With r2SCAN+U, we obtain for SrVO₃ (P2₁/m) (at 600 K) a lattice thermal conductivity of 2.5 W/(m K), an isotopically pure lattice thermal conductivity of 2.5 W/(m K), a lattice thermal conductivity in 100 nm grains of 2.0 W/(m K), a lattice thermal diffusivity of 0.99 mm²/s, an isochoric heat capacity of 2.54 MJ/(m³ K) and a heat capacity weighted anharmonic linewidth percent of frequency of 6.7.
With r2SCAN+rVV10, we obtain for BaP₃ (C2/m) (at 300 K) a lattice thermal conductivity of 2.8 W/(m K), an isotopically pure lattice thermal conductivity of 2.8 W/(m K), a lattice thermal conductivity in 100 nm grains of 1.8 W/(m K), a lattice thermal diffusivity of 1.9 mm²/s, an isochoric heat capacity of 1.49 MJ/(m³ K) and a heat capacity weighted anharmonic linewidth percent of frequency of 1.6.
Calculations on MgP2 (Cmce) (at 600 K) with r²SCAN yield a lattice thermal conductivity of 1.8 W/(m K), an isotopically pure lattice thermal conductivity of 1.8 W/(m K), a lattice thermal conductivity in 100 nm grains of 1.6 W/(m K), a lattice thermal diffusivity of 0.86 mm²/s, an isochoric heat capacity of 2.13 MJ/(m³ K) and a heat capacity weighted anharmonic linewidth percent of frequency of 5.4.
Calculations on ScNbIr₂Bi₂ (Pmn2₁) (at 600 K) with r²SCAN yield a lattice thermal conductivity of 4.1 W/(m K), an isotopically pure lattice thermal conductivity of 4.1 W/(m K), a lattice thermal conductivity in 100 nm grains of 2.8 W/(m K), a lattice thermal diffusivity of 2.2 mm²/s, an isochoric heat capacity of 1.90 MJ/(m³ K) and a heat capacity weighted anharmonic linewidth percent of frequency of 1.2.
With r²SCAN, we obtain for Sr₂Mn₂OSe₂F₂ (I4/mmm) (at 300 K) a lattice thermal conductivity (a) of 2.1 W/(m K), a lattice thermal conductivity (b) of 2.1 W/(m K) and a lattice thermal conductivity (c) of 0.92 W/(m K).
With r²SCAN, we obtain for K₃B₆O₁₀Cl (R3m) (at 600 K) a lattice thermal conductivity (a) of 1.4 W/(m K), a lattice thermal conductivity (b) of 1.4 W/(m K) and a lattice thermal conductivity (c) of 1.2 W/(m K).
With r²SCAN, we obtain for Ba₂Mn₂As₂O (C2/m) (at 600 K) a lattice thermal conductivity of 1.6 W/(m K), an isotopically pure lattice thermal conductivity of 1.6 W/(m K), a lattice thermal conductivity in 100 nm grains of 1.3 W/(m K), a lattice thermal diffusivity of 0.91 mm²/s, an isochoric heat capacity of 1.76 MJ/(m³ K) and a heat capacity weighted anharmonic linewidth percent of frequency of 3.9.
With r²SCAN, we obtain for CrSiAsO (Pmc2₁) (at 600 K) a lattice thermal conductivity of 1.4 W/(m K), an isotopically pure lattice thermal conductivity of 1.4 W/(m K), a lattice thermal conductivity in 100 nm grains of 1.2 W/(m K), a lattice thermal diffusivity of 0.55 mm²/s, an isochoric heat capacity of 2.45 MJ/(m³ K) and a heat capacity weighted anharmonic linewidth percent of frequency of 5.3.
With r2SCAN+rVV10, we obtain for CuInSe2 (P-4m2) (at 300 K) a lattice thermal conductivity (a) of 8.3 W/(m K), a lattice thermal conductivity (b) of 8.3 W/(m K) and a lattice thermal conductivity (c) of 6.9 W/(m K). Measurements on CuInSe2 (chalcopyrite, I-42d) find a thermal conductivity of 0.086 W/(cm K), or 8.6 W/(m K) and a thermal conductivity of 3.7 W/(m K) (300 K).
With r²SCAN, we obtain for BaMg₂V₂O₈ (R3̄) (at 300 K) a lattice thermal conductivity of 3.5 W/(m K), an isotopically pure lattice thermal conductivity of 3.5 W/(m K), a lattice thermal conductivity in 100 nm grains of 2.8 W/(m K), a lattice thermal diffusivity of 1.5 mm²/s, an isochoric heat capacity of 2.38 MJ/(m³ K) and a heat capacity weighted anharmonic linewidth percent of frequency of 2.1.
With r2SCAN+rVV10, we obtain for AgSbS₂ (Pnma) (at 300 K) a lattice thermal conductivity (a) of 0.56 W/(m K), a lattice thermal conductivity (b) of 1.3 W/(m K) and a lattice thermal conductivity (c) of 0.51 W/(m K). When AgSbS2 (alloy, Fm-3m) is measured, the thermal conductivity is 0.4 W/(m K) (300 K).
With r2SCAN+U, we obtain for CoIn₂O₄ (Fd3̄m) (at 600 K) a lattice thermal conductivity of 10 W/(m K), an isotopically pure lattice thermal conductivity of 10 W/(m K), a lattice thermal conductivity in 100 nm grains of 5.3 W/(m K), a lattice thermal diffusivity of 3.3 mm²/s, an isochoric heat capacity of 3.05 MJ/(m³ K) and a heat capacity weighted anharmonic linewidth percent of frequency of 3.1.
Calculations on ordered CuAlSe₀.₅S₁.₅ (C2) (at 300 K) with r²SCAN yield a lattice thermal conductivity of 6.0 W/(m K), an isotopically pure lattice thermal conductivity of 6.1 W/(m K), a lattice thermal conductivity in 100 nm grains of 2.4 W/(m K), a lattice thermal diffusivity of 3.2 mm²/s, an isochoric heat capacity of 1.91 MJ/(m³ K) and a heat capacity weighted anharmonic linewidth percent of frequency of 2.5.
Calculations on SnO2 (Pbcn) (at 300 K) with r²SCAN yield a lattice thermal conductivity of 20 W/(m K), an isotopically pure lattice thermal conductivity of 21 W/(m K), a lattice thermal conductivity in 100 nm grains of 9.9 W/(m K), a lattice thermal diffusivity of 7.8 mm²/s, an isochoric heat capacity of 2.55 MJ/(m³ K) and a heat capacity weighted anharmonic linewidth percent of frequency of 0.71. Experiment gives SnO2 (P42/mnm) a thermal conductivity of 0.295 W/(cm K) (ceramic, 338.2 K, 98 wt% SnO2, bulk density 6.5 g/cm3).
With r2SCAN+rVV10, we obtain for BaZnTiSe₄ (P4/nbm) (at 300 K) a lattice thermal conductivity (a) of 1.5 W/(m K), a lattice thermal conductivity (b) of 1.5 W/(m K) and a lattice thermal conductivity (c) of 2.7 W/(m K).
With r²SCAN, we obtain for AgAsO₂ (C2) (at 300 K) a lattice thermal conductivity of 1.3 W/(m K), an isotopically pure lattice thermal conductivity of 1.3 W/(m K), a lattice thermal conductivity in 100 nm grains of 1.1 W/(m K), a lattice thermal diffusivity of 0.64 mm²/s, an isochoric heat capacity of 2.02 MJ/(m³ K) and a heat capacity weighted anharmonic linewidth percent of frequency of 7.1.
With r2SCAN+rVV10, we obtain for antifluorite Na₂Se (at 300 K) a lattice thermal conductivity of 5.5 W/(m K), an isotopically pure lattice thermal conductivity of 5.6 W/(m K), a lattice thermal conductivity in 100 nm grains of 4.0 W/(m K), a lattice thermal diffusivity of 3.6 mm²/s, an isochoric heat capacity of 1.55 MJ/(m³ K) and a heat capacity weighted anharmonic linewidth percent of frequency of 1.8.
With r2SCAN+rVV10, we obtain for RbCuCl₃ (C2/c) (at 300 K) a lattice thermal conductivity of 0.58 W/(m K), an isotopically pure lattice thermal conductivity of 0.59 W/(m K), a lattice thermal conductivity in 100 nm grains of 0.54 W/(m K), a lattice thermal diffusivity of 0.37 mm²/s, an isochoric heat capacity of 1.60 MJ/(m³ K) and a heat capacity weighted anharmonic linewidth percent of frequency of 7.7.
With r²SCAN, we obtain for Lu(SeO₃)Cl (Pnma) (at 300 K) a lattice thermal conductivity (a) of 1.2 W/(m K), a lattice thermal conductivity (b) of 3.9 W/(m K) and a lattice thermal conductivity (c) of 2.2 W/(m K).
Calculations on CaMnO₂ (Pmmn) (at 300 K) with r2SCAN+U yield a lattice thermal conductivity (a) of 5.7 W/(m K), a lattice thermal conductivity (b) of 4.5 W/(m K) and a lattice thermal conductivity (c) of 3.9 W/(m K).
With r²SCAN, we obtain for RhAsP (P2₁/c) (at 300 K) a lattice thermal conductivity (a) of 35 W/(m K), a lattice thermal conductivity (b) of 40 W/(m K) and a lattice thermal conductivity (c) of 38 W/(m K).
Calculations on Ga₂Te₃ (Imm2) (at 600 K) with r2SCAN+rVV10 yield a lattice thermal conductivity (a) of 2.9 W/(m K), a lattice thermal conductivity (b) of 1.4 W/(m K) and a lattice thermal conductivity (c) of 1.2 W/(m K).
With r2SCAN+U+rVV10, we obtain for CoMn₅O₁₂ (C2/m) (at 600 K) a lattice thermal conductivity of 41 W/(m K), an isotopically pure lattice thermal conductivity of 41 W/(m K), a lattice thermal conductivity in 100 nm grains of 30 W/(m K), a lattice thermal diffusivity of 11 mm²/s, an isochoric heat capacity of 3.60 MJ/(m³ K) and a heat capacity weighted anharmonic linewidth percent of frequency of 0.83.
With r2SCAN+rVV10, we obtain for SrPo (Fm3̄m) (at 300 K) a lattice thermal conductivity of 7.3 W/(m K), an isotopically pure lattice thermal conductivity of 7.3 W/(m K), a lattice thermal conductivity in 100 nm grains of 4.7 W/(m K), a lattice thermal diffusivity of 7.0 mm²/s, an isochoric heat capacity of 1.03 MJ/(m³ K) and a heat capacity weighted anharmonic linewidth percent of frequency of 1.1.